Calculated properties

HSE06 gives GaSbO₄ [C2/m, #12] (shear strain of +0.75% between the [010] and [001] directions) a calculated band gap E_g of 3.22 eV.
SevenNet-0+D3(BJ) (machine-learned potential) gives C₅H₁₃Cl₃N₂Mn [P2₁, #4] (remark: without LO-TO splitting) a top zone-centre optical mode of 3173 1/cm.
PBEsol predicts that Fe₂Co₂Sn [R-3m, #166] has a volume of 12.5 Å3/atom.
PBEsol predicts that AgZn₂GaS₄ [Fmm2, #42] has a volume of 20.1 Å3/atom.
HISS predicts that MoP2 [Cmc21] (at 12 GPa) has a calculated band gap E_g of 0.00 eV. When MoP2 (orthorhombic Cmc21) at ambient pressure is measured, the band gap is 0 eV (metallic, no gap).
rev-vdW-DF2 predicts that PdS2Br6 [P-1] (at 2 GPa) (remark: doubtful) has a directional harmonic mean hole mass ⟨1/m_h*⟩⁻¹ of 1.022 m_e.
r²SCAN gives ordered La₃In₀.₅Ga₀.₅ [P-6m2, #187] (at 2 gigapascals) a lattice constant a of 7.146 Å, a unit cell dimension c of 5.429 Å, a density of 7.041 g cm⁻³, a mean nearest-neighbour distance of 3.272 Å, a smallest first-neighbour distance of gallium of 3.291 Å and a distance from gallium to the furthest atom in its first coordination sphere of 3.576 Å.
PET-OMAD-S (machine-learned potential) predicts that Au₂CuIn [I4/mmm, #139] has a lowest zone-center optical phonon frequency (negative if imaginary) of 53.98 1/cm.